Simulation summary

1. CaPt3Si2 in No. 12: r2SCAN ΔEf -0.95 eV/atom
2. Mg7Zn4SnO12 in No. 156: r²SCANh ΔEf -2.22 eV/atom
3. Sm2Sn2O7 in P21/c: r2SCAN ΔEf -2.64 eV/atom; vs expt.: Sm2Sn2O7 (Fd-3m): formation enthalpy -3059 kJ/mol (drop solution calorimetry with the oxides' enthalpies)
4. Ga8Ta7VF48 in No. 1: r2SCAN ΔEf -3.01 eV/atom
5. Nd2Te in No. 139: r²SCAN+rVV10 ΔEf -1.16 eV/atom
6. Sr3Ga2O6 in No. 1: r2SCAN ΔEf -2.63 eV/atom
7. Sr2NiWO6 (strontium nickel tungstate) in No. 87: r2SCAN ΔEf -2.64 eV/atom
8. BaSn(AsO4)2 in C2/m: r2SCAN ΔEf -1.92 eV/atom